DFT results

With PBEsol, we obtain for BaSr2O3 (space group P-3m1, #164) (uniaxial ε_[0001] = -3%, ε_⊥ = 0) (remark: without LO-TO splitting) a highest zone-center phonon frequency of 433 cm-1.
Calculations on Sc3In2N5 (space group I4/mmm) (+1% biaxial strain in the (001) plane) with RPBE yield a volume of 12.6 Å³/atom.
With GFN1-xTB (tight binding), we obtain for AgCl (space group P6_3mc, #186) a volume of 27.7 Å³/atom. As measured, AgCl (Fm-3m) has a volume of 21.33 Å³/atom (diffraction).
Calculations on Sn5Bi3 (space group R3m) with LDA yield a volume of 29.5 Å³/atom.
Calculations on alpha-GeSe with r2SCAN+rVV10 (remark: doubtful: it includes the strain energy of another functional's geometry) yield a formation energy of -0.19 eV/atom. In the lab, it shows a formation enthalpy of -50.3 kJ/mol (298.15 K, fluorine combustion calorimetry).
Calculations on MgSe2O5 (space group C2/c) with PBE+D3(BJ) yield a calculated band gap of 3.24 eV.
With MACE-MPA-0 (machine-learned potential), we obtain for Ti4CN3 (space group Cmmm) (+0.8% uniaxial strain along [001]) a volume of 9.7 Å³/atom.
Calculations on PtCrSTe (space group R3m, #160) with rev-vdW-DF2 yield a formation energy of -0.13 eV/atom.
With PBE, we obtain for cubic Laves phase ZrNi2 a density of states within about 0.2 eV of the Fermi level of 1.048 states/eV per atom.
Calculations on ZrPtS4 (space group P2/m, #10) with PBE+D3(BJ) yield a mean electron effective mass of 0.42 m_e.
With MEAM (force field), we obtain for MnFeNi6 (space group P4/mmm, #123) (-0.5% equibiaxial strain in (001)) an energy relative to the unstrained cell of 0.439 meV/atom and a mean in-plane stress, positive in tension of -1.258 GPa.
Calculations on GeSc2Se2Te2 (space group I-4m2, #119) with LDA yield a formation energy of -0.98 eV/atom.
Calculations on Ge3Si11 (space group R3m, #160) (-1% [0001] uniaxial strain) with Tersoff (force field) yield a volume of 20.4 Å³/atom.
Calculations on a freestanding sheet of ZnPbO2 with PBE yield a mean distance to the nearest neighbour of 2.115 Å, a height between the outermost atoms of 1.634 Å, a lattice constant a of 3.993 Å and a mean distance from the Zn site to its 4 nearest neighbours of 2.040 Å.
Calculations on NaMn4O8 (space group C2/m, #12) with r2SCAN yield a net magnetic moment of 1.00 μB/atom.
With PET-OMat-S (machine-learned potential), we obtain for Zr3Mo2N5 (space group R-3m, #166) a formation energy of -1.17 eV/atom.
Calculations on fluorite-type Al2Cu (pressure: 5 GPa) with WC yield a density of states within about 0.2 eV of the Fermi level of 0.275 states/eV per atom and a mean Fermi velocity of 11.47 10⁵ m/s.
Calculations on TiCo (space group Pm-3m) with revTPSS (remark: doubtful: it includes the strain energy of another functional's geometry) yield an energy relative to the P-6m2 structure of -443.6 meV/atom.
With WC, we obtain for Al2AsSb (space group P3m1, #156) (-2% equibiaxial strain in (0001)) a calculated smallest direct gap of 0.457 eV.
With HSEsol, we obtain for a freestanding sheet of BiScSeTe2 an electron affinity of 4.50 eV.
With r2SCAN, we obtain for delafossite CuInO2 (space group R-3m, #166) (remark: doubtful) a hole mass (harmonic mean over directions) of 3.205 m_e.
With MACE-MPA-0 (machine-learned potential), we obtain for CoPdNiSi6 (space group Imm2, #44) (-0.8% [010] uniaxial strain) a volume of 14.1 Å³/atom.
With PW91, we obtain for AgCu2Al (space group P3m1, #156) (pressure: 7.5 GPa) a density of states within about 0.4 eV of the Fermi level of 0.252 states/eV per atom.
With WC, we obtain for GdRu2 (space group Fd-3m) (-1.2% biaxial strain in the (001) plane) a density of states within about 0.2 eV of the Fermi level of 1.028 states/eV per atom, a spin polarisation near the Fermi level of 20.43 % and a largest spin moment on one atom of 6.972 μB.
With r2SCAN, we obtain for NaNiMnO4 (space group Imma, #74) a largest spin moment on one atom of 2.940 μB.
Calculations on HgSbS2 (space group R-3m, #166) with PBEsol yield a density of states within about 0.2 eV of the Fermi level of 0.483 states/eV per atom and a mean Fermi velocity of 6.754 10⁵ m/s.
With PBE, we obtain for a freestanding sheet of In3GaSe4 (biaxially strained in plane by +4%) an ionization energy of 5.73 eV.
Calculations on rock-salt HfN (pressure: 3 GPa) with PBE yield a density of states within about 0.2 eV of the Fermi level of 0.306 states/eV per atom, a mean Fermi velocity of 10.82 10⁵ m/s, a Drude plasma energy (mean over directions) of 9.223 eV and a resistivity times mean free path, ρλ (mean over directions) of 6.564 10⁻¹⁶ Ω m². Measurements on HfN (Fm-3m) find a plasma energy of 7.3 eV (film, 295 K, Drude-Lorentz fit to published optical spectra).
With PBE, we obtain for Mo3Al (space group Immm, #71) a volume of 15.6 Å³/atom.
With vdW-DF-cx, we obtain for AuCuSn8 (space group C222) (-1.6% uniaxial strain along [010]) (remark: doubtful) a density of states within about 0.2 eV of the Fermi level of 0.462 states/eV per atom.
With PBE+D3(BJ), we obtain for InAgO (space group P-42m) (remark: doubtful: it includes the strain energy of another functional's geometry) a formation energy of -0.22 eV/atom.
With PBEsol, we obtain for MgZnO2 (space group I-42d, #122) (+0.5% equibiaxial strain in (100)) a calculated band gap of 1.94 eV. As measured, Mg0.5Zn0.5O (alloy) has a band gap of 4.5 eV (film).